First-principles data

Formula & Symmetry & System & Method & Remark & Result & experimental value \\
\hline
BaPbSSe & R3m, no. 160 & neutral native Pb interstitial (Pbᵢ), 28 atoms per supercell, pure elements as reference & PW91 & doubtful: it includes the strain energy of another functional's geometry & defect formation energy 2.35 eV & - \\
(110) CaAl₂C₂ surface & P2/m, no. 10 & thickness t = 5.0 Å & RPBE & - & CBM depth below vacuum 2.67 eV & - \\
(001) TaNb₄N₅ surface & I4/m, no. 87 & thickness t = 6.5 Å & PBEsol & - & work function 3.29 eV & - \\
(100) FeNiB₂ surface & Pmn2₁, no. 31 & thickness t = 6.1 Å & PBE & doubtful & work function 5.07 eV & - \\
CsCoCl₃ (cesium trichlorocobaltate(II)) & P6₃/mmc, no. 194 & - & r2SCAN & - & formation energy per atom -1.59 eV per atom & - \\
FeCo₄ & C2/m, no. 12 & - & PET-OMat-S (machine-learned potential) & - & G_H 78.37 GPa; E_Hill 204.3 GPa & - \\
Hf₂Ti₃N₅ & R-3m, no. 166 & C at the N position (C(N)) (next to 6 Hf), x_C = 20% & optB86b-vdW & - & electronic density of states near the Fermi level (within about 0.4 eV) 0.377 states/eV per atom & - \\
4H-Cu & P63/mmc & (10-10) surface, 6.7 Å film & rSCAN & - & work function 4.77 eV & Cu (Fm-3m): work function = 4.6 eV (approximate value) \\
(001) WMo₂ surface & Fmmm, no. 69 & thickness t = 13.3 Å & PW91 & - & electronic density of states near the Fermi level (within about 0.2 eV) 0.789 states/eV per atom & - \\
LaLuRh₆B₄ & P6/mmm, no. 191 & neutral Lu on the Rh site (Lu(Rh)), 36 atoms per supercell, pure elements as reference & PBE & - & defect formation energy 1.61 eV & - \\
SnGe₃ & Fmm2, no. 42 & - & GFN1-xTB (tight binding) & - & Debye temperature from elastic constants 219.5 K & - \\
Li₂ZrMoO₆ & R-3, no. 148 & - & MACE-MPA-0 (machine-learned potential) & - & lowest q = 0 optical phonon frequency ν_opt (minus sign if imaginary) 24.37 cm⁻¹ & - \\
Nb3In & Pm-3n & - & PW91 & - & theoretical band-gap energy 0.00 eV & band gap = 0 eV (a metal, no gap) \\
MgCdZn₄O₅Cl & P1, no. 1 & far configuration & PET-MAD-S 1.6 (machine-learned potential) & - & E_int of the pair (< 0 for attraction) 0.713 eV & - \\
ZrTiN & Pmn2₁, no. 31 & - & PBE & - & bulk modulus 183 GPa & - \\
(10-10) 6H-zinc monosulfide surface & - & thickness t = 7.7 Å & r2SCAN & - & E_surf 0.89 J/m² & - \\
(100) Cu₂ScN₂I surface & I-4m2, no. 119 & thickness t = 6.1 Å & PBE & - & E_surf 0.57 J/m² & - \\
Hf₂SnS₃Se₃ & Cm, no. 8 & nanosheet, 2-layer stack & PBE & - & reciprocal of the direction-averaged inverse hole effective mass 0.226 m₀ & - \\
TiCoGe₂Si₂ & R3m, no. 160 & - & RPBE & - & electronic density of states near the Fermi level (within about 0.4 eV) 0.396 states/eV per atom & - \\
(100) Pd₂GeSi surface & Pmn2₁, no. 31 & thickness t = 5.2 Å & PBE & - & work function 4.49 eV & - \\
Pb₃C₂Ge & P3m1, no. 156 & neutral Ge monovacancy (V(Ge)), 24 atoms per supercell, pure elements as reference & revPBE+D3(BJ) & - & defect formation energy -1.26 eV & - \\
PbSi3Ge4 & P-43m & - & PBE & - & formation energy per atom 0.15 eV per atom & - \\
SrLaGaO₄ (strontium lanthanum gallate) & I4mm, no. 107 & (100) facet, thickness t = 9.6 Å & HSE06@PBE & - & CBM depth below vacuum 1.52 eV & - \\
Pt₂NiPd₂ & Cm, no. 8 & - & PBEsol & - & V/N 14.0 A^3/atom & - \\